DFT results

Task: estimate the DFT (LDA) result for perovskite AlCTi₃ (remark: without LO-TO splitting).
Answer: highest optical phonon frequency at Γ 726 cm^-1

Task: estimate the DFT (LDA) result for m-HfO₂ (P = 6 GPa).
Answer: cell volume per atom 10.7 Å^3/atom
In experiments on HfO2 (P21/c) at ambient pressure, the volume is 11.53 Å³/atom (diffraction).